First-principles data

TiPdZn2 (Imm2)
functional: r2SCAN
lattice constant a: 4.334 Å
lattice constant b: 4.336 Å
lattice constant c: 6.165 Å
density: 8.171 g/cm³
mean distance to the nearest neighbour: 2.659 Å
mean distance from Ti to its 8 nearest neighbours: 2.660 Å

scheelite-type hafnium silicate
functional: r2SCAN
lattice constant a: 4.720 Å
lattice constant c: 10.46 Å
density: 7.712 g/cm³
mean distance to the nearest neighbour: 1.730 Å
shortest distance from Si to its first shell of neighbours: 1.649 Å
longest distance from Si to its first shell of neighbours: 1.649 Å
lab value: a = 4.719, c = 10.433 Å (scheelite type), density 7.76 g/cm³ (scheelite type)

CdAl4As4S (R3m, rhombohedral)
functional: PBEsol
lattice constant a: 4.024 Å
lattice constant c: 49.47 Å
density: 3.965 g/cm³
mean distance to the nearest neighbour: 2.429 Å
shortest distance from Cd to its first shell of neighbours: 2.551 Å
longest distance from Cd to its first shell of neighbours: 2.568 Å

HfTiSnS6 (R3, rhombohedral)
functional: r²SCAN+D3(BJ)
lattice constant a: 6.199 Å
lattice constant c: 17.60 Å
density: 4.571 g/cm³
mean distance to the nearest neighbour: 2.471 Å

CdGeAsSb (Cc), +1% biaxial strain in the (100) plane
functional: PBEsol
lattice constant a: 8.692 Å
lattice constant b: 8.790 Å
lattice constant c: 7.316 Å
density: 5.619 g/cm³
mean distance to the nearest neighbour: 2.558 Å
shortest distance from Ge to its first shell of neighbours: 2.474 Å

MoWGe4 (Cmmm, orthorhombic), at 3 GPa
functional: r2SCAN
lattice constant a: 4.671 Å
lattice constant b: 8.143 Å
lattice constant c: 4.673 Å
density: 10.66 g/cm³
mean distance to the nearest neighbour: 2.656 Å
shortest distance from Mo to its first shell of neighbours: 2.683 Å

InGa2B2As5 (R3m)
functional: r2SCAN
lattice constant a: 3.822 Å
lattice constant c: 47.75 Å
density: 5.364 g/cm³
mean distance to the nearest neighbour: 2.252 Å
shortest distance from In to its first shell of neighbours: 2.518 Å
longest distance from In to its first shell of neighbours: 2.597 Å

chromium diarsenide (P63/mmc, hexagonal)
functional: r2SCAN
lattice constant a: 3.365 Å
lattice constant c: 10.52 Å
density: 6.498 g/cm³
mean distance to the nearest neighbour: 2.404 Å

InAlSb2 (R3m, rhombohedral), +1.6% uniaxial strain along [11-20]
functional: HSE06
lattice constant a: 4.494 Å
lattice constant c: 43.97 Å
density: 4.941 g/cm³
mean distance to the nearest neighbour: 2.723 Å
shortest distance from Sb to its first shell of neighbours: 2.665 Å
longest distance from Sb to its first shell of neighbours: 2.835 Å

TiSi3C4 (Pmm2, orthorhombic), +1% biaxial strain in the (001) plane
functional: r2SCAN
lattice constant a: 3.157 Å
lattice constant b: 6.384 Å
lattice constant c: 4.421 Å
density: 3.357 g/cm³
mean distance to the nearest neighbour: 1.910 Å
shortest distance from Ti to its first shell of neighbours: 2.014 Å

CeFeGe3 (I4mm, tetragonal), at 7.5 GPa
functional: r2SCAN
lattice constant a: 4.179 Å
lattice constant c: 9.680 Å
density: 8.131 g/cm³
mean distance to the nearest neighbour: 2.396 Å
shortest distance from Fe to its first shell of neighbours: 2.206 Å
longest distance from Fe to its first shell of neighbours: 2.278 Å
lab value: CeFeGe3 (I4mm) at ambient pressure: a = 4.332, c = 9.955 Å

CoAs2O6 (P-31m, trigonal)
functional: r2SCAN
remark: not the ground state
lattice constant a: 4.787 Å
lattice constant c: 4.477 Å
density: 5.697 g/cm³
mean distance to the nearest neighbour: 1.865 Å
lab value: a = 4.777, c = 4.497 Å (neutron powder diffraction)

Cd4SSe3 (R3m, rhombohedral)
functional: r2SCAN
lattice constant a: 4.290 Å
lattice constant c: 42.08 Å
density: 5.337 g/cm³
mean distance to the nearest neighbour: 2.612 Å

Mg3ZnO4 (Cmmm, orthorhombic), +2% biaxial strain in the (001) plane
functional: r2SCAN
lattice constant a: 6.078 Å
lattice constant b: 8.599 Å
lattice constant c: 2.956 Å
density: 4.349 g/cm³
mean distance to the nearest neighbour: 2.114 Å
shortest distance from O to its first shell of neighbours: 2.098 Å

half-Heusler HfIrBi
functional: r2SCAN
lattice constant a: 6.418 Å
density: 14.56 g/cm³
mean distance to the nearest neighbour: 2.779 Å
mean distance from Bi to its 4 nearest neighbours: 2.779 Å

CaAl2Si2-type BaCd2As2 (P-3m1), at 1 GPa
functional: r2SCAN
lattice constant a: 4.523 Å
lattice constant c: 7.684 Å
density: 6.244 g/cm³
mean distance to the nearest neighbour: 2.852 Å
shortest distance from As to its first shell of neighbours: 2.740 Å
longest distance from As to its first shell of neighbours: 2.818 Å
lab value: BaCd2As2 (P-3m1) at ambient pressure: a = 4.516 Å (powder, Guinier X-ray diffraction)

Cd3Se2Te (P3m1, trigonal), +1.5% biaxial strain in the (0001) plane
functional: HSE06
lattice constant a: 4.511 Å
lattice constant c: 21.52 Å
density: 5.455 g/cm³
mean distance to the nearest neighbour: 2.699 Å
shortest distance from Cd to its first shell of neighbours: 2.665 Å
longest distance from Cd to its first shell of neighbours: 2.851 Å

H5NCl2 (Imm2, orthorhombic), at 8 GPa
functional: HSE06+D3
lattice constant a: 5.083 Å
lattice constant b: 5.252 Å
lattice constant c: 6.350 Å
density: 1.762 g/cm³
mean distance to the nearest neighbour: 1.205 Å
shortest distance from H to its first shell of neighbours: 1.024 Å

magnesium hexafluorotitanate (R-3, rhombohedral)
functional: r2SCAN
remark: doubtful: two programs disagree under PBEsol
lattice constant a: 5.239 Å
lattice constant c: 13.34 Å

InGa2AlP4 (R3m)
functional: r2SCAN
lattice constant a: 3.935 Å
lattice constant c: 38.74 Å
density: 3.884 g/cm³
mean distance to the nearest neighbour: 2.381 Å

GeSiC2 (P-6m2, hexagonal), at 6 GPa
functional: r²SCAN+D3(BJ)
lattice constant a: 3.124 Å
lattice constant c: 6.190 Å
density: 3.958 g/cm³
mean distance to the nearest neighbour: 1.804 Å
shortest distance from Ge to its first shell of neighbours: 1.804 Å
longest distance from Ge to its first shell of neighbours: 1.804 Å

AgAuGa2Se4 (I-4, tetragonal)
functional: r2SCAN
lattice constant a: 5.960 Å
lattice constant c: 11.12 Å
density: 6.394 g/cm³
mean distance to the nearest neighbour: 2.477 Å

GeSi4 (I-4m2, tetragonal), at 1 GPa
functional: HSE06
lattice constant a: 3.867 Å
lattice constant c: 27.28 Å
density: 3.013 g/cm³
mean distance to the nearest neighbour: 2.359 Å
shortest distance from Si to its first shell of neighbours: 2.352 Å
longest distance from Si to its first shell of neighbours: 2.385 Å

SrSnTe2 (R-3m)
functional: PBEsol
lattice constant a: 4.564 Å
lattice constant c: 22.66 Å
density: 5.625 g/cm³
mean distance to the nearest neighbour: 3.216 Å